PBE0@PBE gives a Ga2AlP2As(11-20) slab [P3m1] (7.8 Å thick) a calculated band gap of 2.49 eV.
HSE06 gives K4Mg4Sb3As [I4mm] (remark: doubtful: it includes the strain energy of another functional's geometry) an energy of mixing from KMgAs and KMgSb in the P4/nmm structure of 6.951 meV/atom.
GGA-PBEsol gives a neutral boron vacancy defect (Vac_B) in BC2As [Pmm2] ((100)-oriented, in-plane biaxial strain of +1%, supercell size 32 atoms) a largest shift of a host atom of 0.242 Å.
GGA-PBEsol predicts that a MgZr3(111) slab [Pm-3m] (10.2 Å thick) has a calculated band gap of 0.00 eV.
PET-OMat-S (machine-learned potential) gives Ca2Ge [Pnma] an energy of formation of -0.61 eV/atom.
GGA-PBE predicts that yttrium-site strontium (Sr_Y) in yttrium hexaboride [Pm-3m] (1-in-8 replacement) has a density of states within about 0.4 eV of the Fermi level of 0.118 states/eV per atom.
r²SCAN predicts that ordered Ta0.5Nb0.5N [Imm2] has a density of states within about 0.4 eV of the Fermi level of 0.064 states/eV per atom.
GGA-PBE gives a (010)-oriented film of calcium difluoride (≈8-Å-thick layer) an electron affinity of 2.28 eV.
GGA-PBEsol gives a sheet of AlBP2 a mean distance to the nearest neighbour of 1.963 Å, a height between the outermost atoms of 0.000 Å, a mean distance from B to its 3 nearest neighbours of 1.910 Å and a mean distance from Al to its 3 nearest neighbours of 2.221 Å.
SevenNet-0 (machine-learned potential) predicts that a monoclinic caustic soda(010) slab (6.8 Å thick) (remark: doubtful) has a surface energy of 0.35 J/m2.
GGA-PBE predicts that sulfur-site antimony (Sb_S) (next to 1 Hf and 2 Sn) in HfSnS4 [Imma] (1-in-16 replacement) has a calculated widest gap near the Fermi level of 0.663 eV and a calculated gap between filled and empty levels of 0.000 eV.
GGA-PBE predicts that LaNi4Zn [P-6m2] (remark: doubtful) has a density of states within about 0.4 eV of the Fermi level of 0.772 states/eV per atom.
PBE+D3 predicts that an atomically thin sheet of BiSbS3 [C2/m] (1 ML) has an ionization energy of 6.02 eV.
Measurements on Ti (phase not stated) find a mean surface energy of 1.69 J/m² (at melting point). CHGNet 0.3.0 (machine-learned potential) gives a face-centered cubic titanium(001) slab (14.2 Å thick) a surface energy of 0.81 J/m2.
GGA-PBEsol predicts that a sheet of SiGe3H (with Cl for the outermost H) has an electron affinity of 5.60 eV.
GGA-PBE gives a barium manganese arsenide(101) slab [I4/mmm] (7.5 Å thick) (remark: not the ground state) a surface energy of 0.80 J/m2.
revPBE predicts that a neutral As-on-B antisite (next to 6 B) in B6As [R-3m] (56-atom cell, As-rich) (remark: doubtful: it includes the strain energy of another functional's geometry) has a defect formation energy of 4.77 eV.
Experiment gives bulk CdS (wurtzite, P63mc) a band gap of 2.41 eV (direct). HSE06@PBE predicts that the (10-10) surface of CdS [P63/mmc] (6.6 Å film) has a calculated band gap of 1.55 eV.
PW91 predicts that an ordered Sn0.5Si0.5O2(110) slab [C222_1] (15.3 Å thick) has an electron affinity of 5.73 eV.
r2SCAN+rVV10 predicts that a titanium monosilicide(100) slab [Cmmm] (3.6 Å thick) has a work function of 3.81 eV.
r²SCAN gives a neutral native carbon interstitial (C_i) in Ge3C [P2/m] (supercell size: 32 atoms) a largest shift of a host atom of 1.617 Å.
Experiment gives SrS (Fm-3m) a volume of 27.27 Å³/atom (diffraction). GGA-PBEsol gives rock-salt SrS [Fm-3m] a volume of 26.6 Å³/atom.
GGA-PBE gives Ge2ZrTiO8 [P2] a mean electronic relative permittivity of 4.878 and a long-wavelength refractive index (mean over directions) of 2.209.
RPBE gives IrRh2Co9 [P-62m] a density of states within about 0.4 eV of the Fermi level of 1.085 states/eV per atom, a spin polarisation near the Fermi level of -35.06 % and a largest spin moment on one atom of 1.844 μB.
GGA-PBE gives a neutral Ge vacancy (site 3 of 6) in SnGe3Si3 [Imm2] (28-atom cell, from the pure elements) a defect formation energy of 2.73 eV.
Experimentally, GeSe (Pnma) has a band gap of 1.1 eV (orthorhombic, indirect). GGA-PBEsol predicts that orthorhombic germanium(II) selenide has a calculated band gap of 0.59 eV.
GGA-PBEsol gives ordered PbTe0.5S0.5 [R-3m] a lattice constant a of 4.363 Å and a lattice constant c of 21.32 Å.
PET-OMAD-S (machine-learned potential) gives an InGaNAs(11-20) slab [P3m1] (3.8 Å thick) a surface energy of 0.49 J/m2.
GGA-PBEsol predicts that SnGeSi4O12 [C2] has an energy of mixing from GeSi2O6 and SnSi2O6 in the C2 structure of 3.836 meV/atom.
LDA predicts that As substituting for S in Al4Se3S [P3m1] (25% As) has a largest spin moment on one atom of 0.321 μB.
GGA-PBEsol gives sulfur-site selenium (Se_S) in ordered SnS0.5Te0.5 [R-3m] (1-in-7 replacement) a substitution energy of 0.02 eV.
SevenNet-l3i5 (machine-learned potential) predicts that a neutral selenium-on-sulfur antisite defect (Se_S) (site 1 of 2) in Cd5ZnS2Se4 [P3m1] (36-site supercell, all Δμ = 0 relative to the elemental phases) has a defect formation energy of 0.04 eV.